Calculated properties

HfTe2, two-dimensional crystal | PW91 | density of states within about 0.2 eV of the Fermi level 0.236 states/eV per atom
bcc Mo | GGA-PBE | density of states within about 0.2 eV of the Fermi level 0.630 states/eV per atom | mean Fermi velocity 7.782 10⁵ m/s | shear modulus (Hill average) 119.4 GPa | Young's modulus (Hill average) 310.5 GPa | elastic constant C11 459.0 GPa | elastic constant C12 158.8 GPa [observed: shear modulus = 125.1 GPa (ultrasonic interferometry), Young's modulus = 320 GPa (fiber), C11 = 450 GPa (bcc), C12 = 176 GPa (single crystal, 293 K, ultrasonic)]